Calculated properties

1. barium hexafluorostannate [R-3], (11-20) facet: r2SCAN+rVV10 specific surface energy 0.4 J m⁻²
2. TlDySe2 [R-3m]: HSE volume per atom 29 Å³/atom
3. full-Heusler ScPd2Sn: r²SCAN volume per atom 18 Å³/atom [experiment: volume 17.19 Å³/atom (diffraction)]
4. Y2GaP [Cmcm]: r²SCAN incompressibility 79 GPa
5. Ba3NiO4 [Pnnm]: HSE computed minimum direct band gap 3.56 eV, density 5.55 g/cm^3, signed distance to the hull of all other phases (positive above) 213 meV atom⁻¹
6. BaB2Se6 [Cmce]: HSE06+D3 volume per atom 24 Å³/atom [experiment: volume 24.85 Å³/atom (diffraction)]
7. Ni3(O2)4 [R-3], (01-12) surface: r²SCAN workfunction 6.2 eV
8. ordered Hf0.25Zr0.75 [P6/mmm]: r²SCAN formation energy from the elements 0.0 eV per atom
9. NaBaI3 [P21/c]: diffusion Monte Carlo on cohesion (with LDA's fixed nodes) DMC atomization energy per atom 3.20 eV per atom
10. GdScO3 [Pnma]: r²SCAN shear modulus G 89 GPa, modulus of elasticity 228 GPa
11. Cu2CdSnTeSe3 [Cm]: HSEsol (remark: the crystal is unstable) energy cost of selenium loss to the elemental solid 0.602 eV per Se atom
12. Zr2S [Pnnm], (010) facet: r²SCAN workfunction 3.5 eV
13. half-Heusler yttrium platinum antimonide: r²SCAN ΔrE for release of Sb(s) 1.37 eV per Sb atom
14. ScV3O9 [C2/c]: r²SCAN shear modulus G 24 GPa, modulus of elasticity 58 GPa
15. inverse Heusler Fe2CoSi: the RPA on formation and cohesion (on r2SCAN's orbitals) RPA cohesive energy 4.57 eV per atom
16. cubic antiperovskite Sr3AsN: AFQMC on cohesion (with the RPA's size correction) cohesive energy from auxiliary-field quantum Monte Carlo 3.549 eV per atom, correlation share of E_coh 47 %
17. Zr2ZnIn3 [Cmmm]: r²SCAN formation energy from the elements -0.4 eV per atom
18. ordered In2Se0.5S2.5 [Imma]: r2SCANh volume per atom 24 Å³/atom
19. Fe14AlGe [Pm-3m]: r²SCAN density 7.66 g/cm^3, signed distance to the hull of all other phases (positive above) 6 meV atom⁻¹, cohesive energy (E_coh) 4.63 eV per atom, N(EF) 0.39 per eV per atom
20. BaAg2MnV2O8 [P-3]: r2SCAN+U spin-spiral stabilization energy relative to the most stable collinear configuration 0.0 meV per magnetic atom, deviation from collinearity of the nearest mutually rotated spins in the spin spiral 0.00 deg, spin rotation per unit length along the spiral propagation direction 0 ° per nm
21. FeSi-type ruthenium monosilicide, (110) facet: r²SCAN specific surface energy 2.4 J m⁻²
22. Sr4Mo3O10 [I4/mmm]: r2SCAN+DMFT at 600 K, paramagnetic DMFT local moment μ_loc (instantaneous) 1.804 μB, DMFT persistent local moment 0.67 μB, band gap of the paramagnetic state from DMFT 0.0 eV
23. Ba2CuF6 [Cmce]: r2SCAN+U volume per atom 15 Å³/atom [experiment: volume 15.09 Å³/atom (diffraction)]
24. Cd2SbAs2Cl [C2/c]: HSE computed E_gap 1.7 eV